Computed values

rhombohedral perovskite LaAlO₃ | r2SCAN | total (electronic + ionic) dielectric constant 26.9; vs measured: static permittivity 24 (single crystal, 300 K, at 10 GHz)
InAl₃P₂As₂ [#115], [110] axis strained uniaxially by +1% | PET-OMAD-S (machine-learned potential) | directionally averaged lattice thermal conductivity κL at 300 K 14.53 W/mK | phonon thermal conductivity perpendicular to the c-axis at 300 K 17.66 W/mK | c-axis κ_lat at 300 K 8.282 W/mK | direction-averaged lattice contribution to the thermal conductivity at 300 K with every element isotopically pure 14.54 W/mK
NbAuAl₂ [#123] | LDA | calculated energy gap 0.00 eV
Fe₂AlSi [#123], (100) plane strained biaxially by -3.6%, remaining dimensions unchanged | r2SCAN | average DOS within approximately ±0.2 eV of the Fermi level 0.738 states/eV per atom | average vF 3.128 10⁵ m/s | elastic strain energy 51.52 meV/atom | mean in-plane normal stress in the tension-positive convention -23.33 GPa
TiPd₂In [#123] | vdW-DF-cx | volume 16.6 Å³ per atom
Co [#223] | WC | average DOS within approximately ±0.2 eV of the Fermi level 1.209 states/eV per atom | spin polarisation in the vicinity of the Fermi level -76.05 % | largest single-site spin moment (m_max) 1.751 Bohr magnetons; vs measured: Co (phase not stated): ordered moment 1.71 μB (for Co, spin moment, 3d plus 4s, neutron diffraction)
BaTlO₆I [#149] | HSE06 | calculated energy gap 3.38 eV
V₂GaC MAX phase, under biaxial strain of +3% in the (0001) plane | PBEsol+DMFT | largest long-lived d-shell local moment in the paramagnetic state 0.159 Bohr magnetons | largest instantaneous d-shell magnetic moment 1.806 Bohr magnetons | mass enhancement factor 1.218
ScBiSb2Te6 [R3m] | SCAN+rVV10 | calculated energy gap 0.45 eV
SbInS₃ [#161] | r2SCAN | lattice parameter a 6.934 Å | c-axis length 18.34 Å | density 4.341 g cm⁻³ | mean distance to the closest neighbouring atom 2.542 Å | average distance from In to its 6 nearest neighbors 2.662 Å
Zn6SeS5 [P31m] | r2SCAN | relative permittivity εr (electronic contribution, averaged over directions) 5.542 | directionally averaged long-wavelength refractive index 2.354 | birefringence (ne − no) 0.025
RuPt₂Li [#123] | PBEsol | Debye temperature from elastic wave velocities 344.7 K
ZnGa₂GeN₄ [#6], lattice parameters set to ZnAl₂GeN₄ values | HSE06 | calculated energy gap 2.56 eV; vs measured: unstrained ZnGa2GeN4 (alloy, P63mc): band gap 3.02 eV
Au₂POF₅ [#44], lattice parameters set to Ag₂POF₅ values | HSE06 (remark: without LO-TO splitting) | highest Γ-point phonon frequency 849 cm^-1
GaTaO₄ [#65], [100] axis strained uniaxially by +3% | PBEsol | elastic strain energy 15.29 meV/atom | σ (uniaxial, tension positive) 14.96 GPa
TiTaAlN [P-6m2] | r2SCAN | calculated energy gap 0.00 eV
Ca₃Cd₆BiSb₂ [#12] | HSE06 (remark: doubtful) | average DOS within approximately ±0.4 eV of the Fermi level 0.300 states/eV per atom
alpha-Ta₂C, under biaxial strain of -0.8% in the (11-20) plane | LDA (remark: doubtful) | average vF 3.945 10⁵ m/s
glaserite-type K₃YV₂O₈ | HSE06 | volume 16.5 Å³ per atom; vs measured: volume 16.37 Å³/atom (293 K, diffraction)
CaYAg₂Ga₄ [#38] | PET-OMat-S (machine-learned potential) | lowest optical phonon frequency at Γ (imaginary shown as negative) 69.85 cm^-1
BaMgS₂O₈ [#148], under biaxial strain of +2.4% in the (10-10) plane | r2SCAN | total (electronic + ionic) dielectric constant 8.2
RhInSn [Ima2] | MACE-MPA-0 (machine-learned potential) | volume 20.1 Å³ per atom
Al2SbAs [P4/mmm], +1.2% uniaxial strain along [110] | HSE06 (remark: without LO-TO splitting) | highest Γ-point phonon frequency 264 cm^-1
RbSnSb [#156] | PBEsol+D3 (remark: doubtful: the gap is so narrow that the bands may be inverted) | CBM effective mass 0.25 mₑ